Within vdW-DF-cx, NiCoH2 in #123 is found to have an average DOS within approximately ±0.4 eV of the Fermi level of 0.790 states/eV per atom, an electron spin polarization in an energy window around EF of -50.47 % and a largest atomic spin magnetic moment of 0.880 Bohr magnetons.
Within vdW-DF, ilmenite cadmium metastannate is found to have a computed energy gap of 0.7 eV. Experimentally, it has a band gap of 3.07 eV (ilmenite).
The (001) surface of beta-SbO2 in C2/c (3.9 Å film) was studied in PBE+rVV10L, where its computed energy gap equals 0.0 eV. As measured, bulk SbO2 (Pna21) has a band gap of 3.26 eV (powder, UV-vis absorption at room temperature).
Within LAK, the (110) surface plane of cubic aluminum nitride in #216 (t_film = 4.7 Å) (remark: doubtful: it includes the strain energy of another functional's geometry) is found to have a surface energy of 2.6 J/m2.
F_{O} (site 4 of 10) in YLaGeO5 in #7 (1-in-20 replacement) was studied in DFT (PBE), where its length of lattice vector a equals 9.776 Å, its b-axis lattice constant equals 7.186 Å, its c equals 6.995 Å, its average distance from the dopant site to its nearest neighbor equals 2.227 Å and its per-atom volume change ΔV/V0 equals 2.154 %.
Al substituting for Ga in YSc2Ga2N5 in R-3m (1 in 6) was studied in hybrid DFT (HSE06), where its computed largest Eg near the Fermi energy equals 2.009 eV and its computed energy separation between the highest filled and lowest empty states equals 2.009 eV.
Within r2SCAN+D3(BJ), a 2D sheet of lead tetrafluoride (PbF4) in #139 (3 ML) is found to have a mean nearest-neighbour (NN) spacing of 2.044 Å, a geometric thickness (center to center of the outermost atoms) of 11.76 Å and an average interlayer distance d of 3.928 Å.
Within PET-OMat-S (machine-learned potential), VSc2N3 in #164 is found to have a mean atomic volume of 10 A^3/atom.
The (10-11) surface plane of ilmenite-type sodium niobate (t_film = 4.5 Å) was studied in DFT (PBE), where its mean nearest-neighbour (NN) spacing equals 1.939 Å, its slab thickness between the outermost nuclei equals 3.890 Å and its minimum distance between any two atoms equals 1.777 Å.
A sheet of WMoTe4 in Cm (1 layer) was studied in BLYP, where its electron affinity (EA) equals 3.4 eV.
Sn_{P} in TaPO5 in #15 (1-in-4 replacement) was studied in DFT (PBEsol), where its M_tot per cell equals 1 Bohr magnetons and its largest atomic spin magnetic moment equals 0.097 Bohr magnetons.
B_{Si} (site 2 of 2) in 4H-silicon carbide (1-in-16 replacement) was studied in PBE+D3 (remark: doubtful: it includes the strain energy of another functional's geometry), where its energy of substitution equals 2.4 eV.
Within MACE-MPA-0 (machine-learned potential), NiAgIn4 in I422 is found to have a formation enthalpy of 0.0 eV atom⁻¹.
cuprostibite (dicopper antimonide) was studied in DFT (PBE), where its mean atomic volume equals 17 A^3/atom. In the lab, Cu2Sb (P4/nmm) shows a volume of 16.28 Å³/atom (diffraction).
Sn2SSe in #26 was studied in HSE06@PBE, where its computed smallest direct gap equals 1.250 eV.
Within DFT (PBE), the (010) surface plane of Al3GaN4 in #8 (t_film = 4.7 Å) (remark: doubtful: it includes the strain energy of another functional's geometry) is found to have a surface energy of 2.2 J/m2.
Within WC, the (100) surface of InGaS2 in Pmn21 (5.7 Å film) is found to have an ionization potential (IP) of 5.6 eV.
The (010) surface of NiCu5 in C2/m (11.3 Å film) was studied in DFT-LDA (remark: doubtful), where its average DOS within approximately ±0.2 eV of the Fermi level equals 0.404 states/eV per atom.
A 2D sheet of VZrAs2Cl2 in #6 (1L) was studied in DFT-LDA, where its computed energy gap equals 0.0 eV.
CdGeSe3 in #160 was studied in optB86b-vdW, where its average DOS within approximately ±0.2 eV of the Fermi level equals 0.642 states/eV per atom.
Cu4NaSb2 in #166 was studied in PET-MAD-S 1.6 (machine-learned potential), where its formation enthalpy equals -0.1 eV atom⁻¹.
Neutral C_{i} in LuYB4C4 in #83 (40-site supercell, all Δμ = 0 relative to the elemental phases) was studied in DFT (PBEsol), where its formation enthalpy equals 3.3 eV.
Within DFT (r2SCAN), Cd substituting for Ga in GaAlB2N4 in P3m1 (1 in 4) (remark: doubtful) is found to have a computed largest Eg near the Fermi energy of 2.850 eV.
Within PBE+D3(BJ), Ni2SeTe in #99 is found to have a formation enthalpy of -0.2 eV atom⁻¹.